Computed values

1. wurtzite AlSb [P63mc]: DFT-r2SCAN (remark: without LO-TO splitting) highest zone-center phonon frequency 325 cm⁻¹ [experimental value: AlSb (F-43m): highest zone-centre phonon 319 cm⁻¹ (infrared reststrahlen reflectivity)]
2. Ta2SiGe [Amm2]: LAK density of states within about 0.2 eV of the Fermi level 0.553 states/eV per atom
3. MoV [Pm-3m]: PBEsol+DMFT largest lasting moment of a d shell in the paramagnet 0.064 μB, largest instantaneous moment of a d shell 1.807 μB, mass enhancement of the quasiparticles 1.155
4. MoNi [P4/nmm]: r²SCAN+rVV10 volume 13.0 Å³ per atom
5. Nb4Ni [Fmmm], at 4 GPa: DFT-r2SCAN longest distance from Ni to its first shell of neighbours 2.881 Å, change in volume -2.094 %
6. CaMg2Bi2 [P-3m1]: DFT-r2SCAN lattice constant a 4.751 Å, lattice constant c 7.704 Å, density 5.587 g/cm³, mean distance to the nearest neighbour 2.999 Å, mean distance from Bi to its 7 nearest neighbours 3.098 Å [experimental value: a = 4.724, c = 7.651 Å (173 K, diffraction), density 5.8 g/cm³ (Al2CaSi2 type, direct density measurement)]
7. Pb3Cd2S2Se3 [R3m]: DFT-PBEsol (remark: doubtful) static dielectric constant 73.0
8. ScNbRuFe [F-43m]: DFT-PBEsol elastic constant C44 69.96 GPa, Poisson's ratio (Hill average) 0.308, longitudinal speed of sound in a polycrystal 6.192 km/s, transverse speed of sound in a polycrystal 3.262 km/s, elastic Debye temperature 442.2 K